Calculated properties

With a learned potential, on a structure that the potential relaxed and DFT didn't, we obtain for B10Ca2Co [Pbam] a volume after relaxation with a machine-learning interatomic potential instead of DFT of 9.97 Å^3/atom, an E_f (MLIP energy and geometry, not DFT-relaxed) of -0.375 eV atom⁻¹ and a MLIP energy above competing phases (MLIP-relaxed structure, no DFT relaxation) of 40 meV per atom.

Calculations on Ir2O6W [P321] with a learned potential, on a structure that the potential relaxed and DFT didn't yield a volume after relaxation with a machine-learning interatomic potential instead of DFT of 10.56 Å^3/atom, an E_f (MLIP energy and geometry, not DFT-relaxed) of -1.338 eV atom⁻¹ and a MLIP energy above competing phases (MLIP-relaxed structure, no DFT relaxation) of 87 meV per atom.

With a learned potential, on a structure that the potential relaxed and DFT didn't, we obtain for tantalum disilicide [Cmcm] a volume after relaxation with a machine-learning interatomic potential instead of DFT of 14.82 Å^3/atom, an E_f (MLIP energy and geometry, not DFT-relaxed) of -0.268 eV atom⁻¹ and a MLIP energy above competing phases (MLIP-relaxed structure, no DFT relaxation) of 210 meV per atom. When TaSi2 (P6422) is measured, the volume is 14.47 Å³/atom (diffraction). When TaSi2 (hexagonal, P6222) is measured, the formation enthalpy is -119.2 kJ/mol.

Calculations on CrGeSe [Pmn21] with a learned potential, on a structure that the potential relaxed and DFT didn't yield a volume after relaxation with a machine-learning interatomic potential instead of DFT of 18.05 Å^3/atom, an E_f (MLIP energy and geometry, not DFT-relaxed) of -0.197 eV atom⁻¹ and a MLIP energy above competing phases (MLIP-relaxed structure, no DFT relaxation) of 218 meV per atom.

Calculations on H6N2SrTe [Fddd] with a learned potential, on a structure that the potential relaxed and DFT didn't yield a volume after relaxation with a machine-learning interatomic potential instead of DFT of 14.70 Å^3/atom, an E_f (MLIP energy and geometry, not DFT-relaxed) of -0.611 eV atom⁻¹ and a MLIP energy above competing phases (MLIP-relaxed structure, no DFT relaxation) of 40 meV per atom.

With a learned potential, on a structure that the potential relaxed and DFT didn't, we obtain for OSnTm [R-3m] a volume after relaxation with a machine-learning interatomic potential instead of DFT of 19.52 Å^3/atom, an E_f (MLIP energy and geometry, not DFT-relaxed) of -2.240 eV atom⁻¹ and a MLIP energy above competing phases (MLIP-relaxed structure, no DFT relaxation) of 167 meV per atom.

With a learned potential, on a structure that the potential relaxed and DFT didn't, we obtain for GeOsS2 [P-1] a volume after relaxation with a machine-learning interatomic potential instead of DFT of 17.72 Å^3/atom, an E_f (MLIP energy and geometry, not DFT-relaxed) of -0.250 eV atom⁻¹ and a MLIP energy above competing phases (MLIP-relaxed structure, no DFT relaxation) of 140 meV per atom.

With a learned potential, on a structure that the potential relaxed and DFT didn't, we obtain for GaHNbTi2 [P4/mmm] a volume after relaxation with a machine-learning interatomic potential instead of DFT of 13.46 Å^3/atom, an E_f (MLIP energy and geometry, not DFT-relaxed) of -0.360 eV atom⁻¹ and a MLIP energy above competing phases (MLIP-relaxed structure, no DFT relaxation) of 47 meV per atom.

With a learned potential, on a structure that the potential relaxed and DFT didn't, we obtain for Ag7TeTl [P4/nmm] a volume after relaxation with a machine-learning interatomic potential instead of DFT of 20.01 Å^3/atom, an E_f (MLIP energy and geometry, not DFT-relaxed) of -0.036 eV atom⁻¹ and a MLIP energy above competing phases (MLIP-relaxed structure, no DFT relaxation) of 32 meV per atom.

Calculations on Li3Pd2 [R-3m] with a learned potential, on a structure that the potential relaxed and DFT didn't yield a volume after relaxation with a machine-learning interatomic potential instead of DFT of 14.41 Å^3/atom, an E_f (MLIP energy and geometry, not DFT-relaxed) of -0.307 eV atom⁻¹ and a MLIP energy above competing phases (MLIP-relaxed structure, no DFT relaxation) of 63 meV per atom.

With a learned potential, on a structure that the potential relaxed and DFT didn't, we obtain for Ag2PdPtS4 [Pmma] a volume after relaxation with a machine-learning interatomic potential instead of DFT of 19.90 Å^3/atom, an E_f (MLIP energy and geometry, not DFT-relaxed) of -0.235 eV atom⁻¹ and a MLIP energy above competing phases (MLIP-relaxed structure, no DFT relaxation) of 50 meV per atom.

With a learned potential, on a structure that the potential relaxed and DFT didn't, we obtain for B8NaSc3 [P6/mmm] a volume after relaxation with a machine-learning interatomic potential instead of DFT of 10.09 Å^3/atom, an E_f (MLIP energy and geometry, not DFT-relaxed) of -0.523 eV atom⁻¹ and a MLIP energy above competing phases (MLIP-relaxed structure, no DFT relaxation) of 161 meV per atom.

Calculations on Pd5Ga2O8 [C2/m] with a learned potential, on a structure that the potential relaxed and DFT didn't yield a volume after relaxation with a machine-learning interatomic potential instead of DFT of 11.46 Å^3/atom, an E_f (MLIP energy and geometry, not DFT-relaxed) of -1.095 eV atom⁻¹ and a MLIP energy above competing phases (MLIP-relaxed structure, no DFT relaxation) of 57 meV per atom.

With a learned potential, on a structure that the potential relaxed and DFT didn't, we obtain for KO6SbTi2 [P-3] a volume after relaxation with a machine-learning interatomic potential instead of DFT of 14.60 Å^3/atom, an E_f (MLIP energy and geometry, not DFT-relaxed) of -2.643 eV atom⁻¹ and a MLIP energy above competing phases (MLIP-relaxed structure, no DFT relaxation) of 46 meV per atom.

Calculations on NOsW2 [P63/mmc] with a learned potential, on a structure that the potential relaxed and DFT didn't yield a volume after relaxation with a machine-learning interatomic potential instead of DFT of 12.49 Å^3/atom, an E_f (MLIP energy and geometry, not DFT-relaxed) of -0.210 eV atom⁻¹ and a MLIP energy above competing phases (MLIP-relaxed structure, no DFT relaxation) of -20 meV per atom.

Calculations on As2In2MgS2Se2 [P-3m1] with a learned potential, on a structure that the potential relaxed and DFT didn't yield a volume after relaxation with a machine-learning interatomic potential instead of DFT of 24.38 Å^3/atom, an E_f (MLIP energy and geometry, not DFT-relaxed) of -0.739 eV atom⁻¹ and a MLIP energy above competing phases (MLIP-relaxed structure, no DFT relaxation) of 39 meV per atom.